DFT results

| crystal | symmetry | system | experimental value | method | remark | result |
|---|---|---|---|---|---|---|
| GaS | #194 | - | - | r2SCAN+D3(BJ)-ATM | - | average volume per atom 17.8 Å^3/atom |
| BrPV$_2$ | #38 | at 10 GPa | - | vdW-DF | - | net magnetic moment μ 0.01 μ_B/atom |
| CoCu | #65 | at 10 GPa | - | r2SCAN+rVV10 | - | density of states within about 0.2 eV of the Fermi energy 0.667 states/eV per atom; average Fermi velocity 4.330 10⁵ m/s; spin polarization near the Fermi level -59.48 %; maximum site-projected spin moment 1.815 Bohr magnetons |
| ordered Ge$_{0.25}$Si$_{0.75}$ | #8 | +1.5% uniaxial deformation along [100] | - | HSE06@PBE | - | calculated band gap 1.02 eV |
| MoNb | #65 | at 4 GPa | - | DFT-PBE | - | density of states within about 0.2 eV of the Fermi energy 0.618 states/eV per atom; average Fermi velocity 7.748 10⁵ m/s |
| Ag$_3$Au | #166 | - | - | DFT-r2SCAN | - | density of states within about 0.2 eV of the Fermi energy 0.242 states/eV per atom; average Fermi velocity 13.96 10⁵ m/s |
| BaNb$_2$O$_6$Sn | #123 | in the unit cell of PbSnNb$_2$O$_6$ | - | PW91 | - | density of states within about 0.2 eV of the Fermi energy 0.302 states/eV per atom |
| InGa2AlSb4 | Pmm2 | -0.8% biaxial strain in the (001) plane | - | PET-OMAD-S (machine-learned potential) | - | average volume per atom 29.9 Å^3/atom |
| ordered Mo$_{0.75}$W$_{0.25}$S$_2$ | #25 | (010) in-plane biaxial strain of -1.6% | - | HSE06@PBE | - | calculated direct gap E$_g$,dir 1.788 eV |
| LiO | #189 | - | LiO (P63/mmc): volume = 8.47 Å³/atom (diffraction) | DFT-PBE | - | average volume per atom 8.4 Å^3/atom |
| TiRu2IrO8 | Cmm2 | - | - | PET-OMat-S (machine-learned potential) | - | incompressibility 239 GPa |
| NPSn$_2$ | #166 | - | - | PET-OMat-S (machine-learned potential) | without LO-TO splitting | highest optical phonon frequency at Γ 239 cm-1 |
| C15 TaV$_2$ | - | -1% uniaxial deformation along [001] | - | DFT-r2SCAN | - | density of states within about 0.2 eV of the Fermi energy 1.545 states/eV per atom; strain energy 0.459 meV atom⁻¹; uniaxial stress (tension positive) -1.167 GPa |
| GeMgN$_2$ | #160 | - | - | MACE-MPA-0+D3(BJ) (machine-learned potential) | - | average volume per atom 12.2 Å^3/atom |
| CoFeNiPt | #47 | (001) in-plane biaxial strain of -1% | - | DFT-PBEsol | - | cell parameter a 3.555 angstrom; b-axis length 3.578 angstrom; cell length c 3.734 angstrom; mass per unit volume 12.88 g/cm^3; nearest-neighbor distance averaged over all atoms 2.522 angstrom; shortest center-to-vertex distance in the Fe coordination polyhedron 2.522 angstrom |
| B$_2$CoPd | #31 | - | - | DFT-PBEsol | - | ΔH$_f$ -0.23 eV/atom |
| moschelite (HgI) | - | +0.75% uniaxial deformation along [100] | - | DFT (LDA) | - | conduction-band effective mass 0.15 m_0 |
| tetragonal NbO$_4$Y | - | - | - | DFT-PBEsol | - | static k value 21.3 |
| cubic NNb | - | - | - | RPBE | - | density of states within about 0.2 eV of the Fermi energy 0.512 states/eV per atom; average Fermi velocity 8.006 10⁵ m/s; E − E$_{WZ}$ -166.6 meV atom⁻¹ |
| AlGaO$_3$ | #221 | - | - | DFT-PBE | without LO-TO splitting | highest optical phonon frequency at Γ 799 cm-1 |
| CdGa$_4$Se$_8$Zn | #5 | in the unit cell of ZnCdAl$_4$Se$_8$ | - | HSE06@PBE | - | calculated direct gap E$_g$,dir 2.300 eV |
| Ge$_2$HfO$_8$Sn | #8 | - | - | DFT-PBE | - | Sn-site bond length averaged over the 6 nearest neighbours 2.080 angstrom |
| CoNiPd | #156 | - | - | DFT-r2SCAN | - | net magnetic moment μ 0.98 μ_B/atom |
| B2 CoFe | - | - | volume = 11.66 Å³/atom (diffraction) | DFT-PBEsol | - | average volume per atom 11.0 Å^3/atom |